Computed values

formula; symmetry; system; expt.; theory; remark; result
Sm2(CN2)3; C2/m, No. 12; -; -; optB86b-vdW; -; "density 4.71 g/cm3; decomposition energy (negative if stable) -222 meV/atom"
Mg4CdSe5; P3m1, No. 156; -; -; AMSET without the carriers' screening of phonons (r²SCAN's bands fitted to HSE06's, with spin-orbit coupling); -; "POP share of the total electron scattering rate at 600 K (pure crystal) 93 %; AMSET peak σS² along the most favourable axis divided by σS² along the least favourable axis at equal n-type doping and 600 K 111.0; AMSET-calculated best-axis power factor (PF) at 600 K, maximized over electron concentration 2.7 μW/(cm K²); AMSET n-type conductivity at 600 K for n = 10¹⁹ cm⁻³ 46 S/cm; electron drift mobility μ computed using AMSET at a carrier density of 10¹⁹ cm⁻³ and 600 K 29 cm²/(V s)"
dithorium oxide phosphate; Cmce, No. 64; -; -; r2SCAN meta-GGA; -; "density 5.15 g/cm3; decomposition energy (negative if stable) 9 meV/atom; cohesive energy 6.69 eV per atom"
YMoO3; Pnma, No. 62; -; -; r²SCAN+U, with HSE06's ε∞; -; "highest Γ-point phonon frequency including LO–TO splitting 688 cm⁻¹; maximum refractive index n over all polarization directions 2.34"
GaSnS3; P-31m; -; -; r²SCAN+rVV10; -; volume per atom 22.5 Å³ per atom
MgZn3O4; Cm; -; -; Boltzmann equation in r²SCAN; -; "wave-like tunneling fraction of the lattice thermal conductivity at room temperature from the Boltzmann transport equation with r2SCAN 0.63 %; r2SCAN Boltzmann-transport lattice thermal conductivity anisotropy (highest/lowest direction) at room temperature 1.22; 300 K lattice thermal conductivity (LTC) in the lowest-κ direction from r2SCAN Boltzmann transport calculations 26.29 W/m·K; mean relative phonon linewidth at room temperature (BTE, r2SCAN) 0.93 %; r2SCAN direction-averaged lattice thermal conductivity κL at room temperature 28.29 W/m·K"
CsCl-type barium sulfide; -; -; -; PBE0; -; magnetic moment per atom 0.00 μB per atom
YHg3; P63/mmc, No. 194; -; -; Eliashberg theory (on r²SCAN's linear response, with PBEsol's spin-orbit correction); -; "λ⟨ω²⟩ (r2SCAN, with any SOC correction) 50 meV²; electron-phonon-coupling-weighted log-average phonon energy 6.15 meV"
Ba2SrY2Cu2PtO10; C2/m, No. 12; temperature: 300; -; Boltzmann equation in the hybrid HSE06; without scattering by spins; "average lattice thermal conductivity at room temperature from the Boltzmann transport equation (HSE06) 3.39 W/m·K; lattice thermal conductivity along the least conductive direction at room temperature (BTE, HSE06) 2.52 W/m·K; max/min LTC anisotropy at room temperature (DFT-HSE06 + BTE) 1.54"
Mn7Pt9; I4/mmm; (111) surface; -; r2SCAN meta-GGA; -; work function Φ 4.91 eV
LaYMg4; F-43m, No. 216; -; -; r²SCAN with the coupling to phonons; -; electronic heat capacity coefficient γel (r2SCAN functional) 29.80 mJ/(mol K²)
orthorhombic lithium indium diselenide; -; -; thermal conductivity = 4.9 W/(m K) (295 K); Boltzmann equation in r²SCAN; -; "wave-like tunneling fraction of the lattice thermal conductivity at room temperature from the Boltzmann transport equation with r2SCAN 1.59 %; r2SCAN Boltzmann-transport lattice thermal conductivity anisotropy (highest/lowest direction) at room temperature 1.26; 300 K lattice thermal conductivity (LTC) in the lowest-κ direction from r2SCAN Boltzmann transport calculations 4.92 W/m·K; mean relative phonon linewidth at room temperature (BTE, r2SCAN) 1.31 %; r2SCAN direction-averaged lattice thermal conductivity κL at room temperature 5.39 W/m·K"
zinc cyanamide; I-42d, No. 122; -; band gap = 4.32 eV (indirect gap); HSE06 hybrid DFT; -; computed energy gap 4.90 eV
Sr2CaSi2N2; P21/m, No. 11; (101) surface; -; r2SCAN meta-GGA; -; work function Φ 2.76 eV
Y2Be2GeO7; P-421m, No. 113; -; -; DD-RSH-CAM with spin-orbit coupling; -; computed difference between the lowest direct and fundamental band gaps (E_dir − Eg) in DD-RSH-CAM 0.00 eV
Sb4Se2S; R-3m; -; -; r²SCAN+D4; -; formation energy from the elements -0.18 eV per atom